First-principles data

Calculations on a neutral vacant Ge site (VGe) (next to 1 C) in CGe3 (P6_3mc) (C-rich case, periodic cell with 32 atoms) with PET-MAD-S 1.6 (machine-learned potential) yield a defect formation energy of 1.53 eV.
Calculations on the (10-10) surface plane of CdMg3O6Zn2 (P31m) (thickness t = 10.0 Å) with GGA-PBEsol yield a surface formation energy of 1.19 J m-2.
With PBE+D3(BJ), we obtain for a neutral Al vacancy (4-fold site) in LuAlO3 (Cm) (30-atom cell) (remark: doubtful: the moment doesn't fit the electron count, so bands are partly filled on this k-mesh) a theoretical widest band gap in the vicinity of the Fermi level of 2.880 eV and a theoretical occupied-unoccupied gap of 0.000 eV.
With r²SCAN, we obtain for the (11-20) surface plane of As2GaIn2P (P3m1) (thickness t = 6.3 Å) (remark: doubtful: it includes the strain energy of another functional's geometry) a surface formation energy of 0.62 J m-2.
With BLYP, we obtain for a neutral Sc vacancy (site 2 of 2) in YSc2Al2N5 (R3m) (40-atom cell) (remark: doubtful: the moment doesn't fit the electron count, so bands are partly filled on this k-mesh) a total magnetization of the cell of 1.185 μ_B and a highest spin moment of any atom of 0.140 μ_B.
Calculations on the (001) surface plane of m-hafnium(IV) oxide (thickness t = 5.2 Å) with HSE06@PBE yield a VBM depth below vacuum of 8.33 eV.
Calculations on the (001) surface plane of rocksalt zinc monoxide (Fm-3m) (thickness t = 6.4 Å) with GGA-PBEsol yield a ⟨d_NN⟩ of 2.117 Å, a height difference between the highest and lowest nuclei in the film of 4.295 Å and a minimum interatomic distance of 2.100 Å.
Calculations on a sheet of 2H-TaS2 (P63/mmc) (2 layers) with MS2 yield a WF of 6.09 eV. In the lab, TaS2 (P63/mmc) shows a work function of 5.6 eV.